Computed values

Ga3AlP4 in Cm by MACE-MPA-0 (machine-learned potential) -> volume 21 Å3/atom
GaTaCGe in R3m by revPBE (remark: doubtful: it includes the strain energy of another functional's geometry) -> formation energy 0.3 eV per atom
Sn2CuAg5 in Pm, no. 6, -0.5% uniaxial strain along [100] by PET-OMat-S (machine-learned potential) -> volume 19 Å3/atom
spinel trisilicon tetranitride, +1.8% shear strain between [001] and [110] by GGA-PBE -> strain energy E_s 2.792 meV/atom, τ 5.879 GPa
InPS4 in I-4, no. 82, -2% biaxial strain in the (001) plane by GGA-PBE -> strain energy E_s 1.293 meV/atom, average of the two in-plane principal stresses (tension taken as positive) -0.360 GPa
Ni3PdSiGe3 in Pm, no. 6 by r²SCAN (remark: doubtful: it includes the strain energy of another functional's geometry) -> formation energy -0.3 eV per atom
MnSbS2Br in C2/m, no spin by GGA-PBEsol -> E − E_FM (FM-initialized reference) 910.2 meV per Mn atom
Ti2CO2 in I-4m2, no. 119, at 12 GPa by GGA-PBE -> volume 11 Å3/atom
akimotoite (magnesium metasilicate) in R-3, no. 148 by BLYP (remark: without LO-TO splitting) -> highest phonon wavenumber at q = 0 (without LO–TO splitting) 747 cm^-1; vs observed: highest zone-centre phonon 802 cm⁻¹ (powder, 293 K, Raman spectroscopy)
MoN (molybdenum mononitride) in P63/mmc, no. 194, -0.8% uniaxial strain along [0001] by LDA -> N(E) within ~0.2 eV of E_F 0.380 states/eV per atom
PtFe2Ru in P4/mmm, no. 123 by SCAN (remark: not the ground state) -> magnetic moment 2.0 μB per atom
TiZr4HfN6 in Cm, no. 8, -3.6% biaxial strain in the (100) plane by GGA-PBE -> volume 11 Å3/atom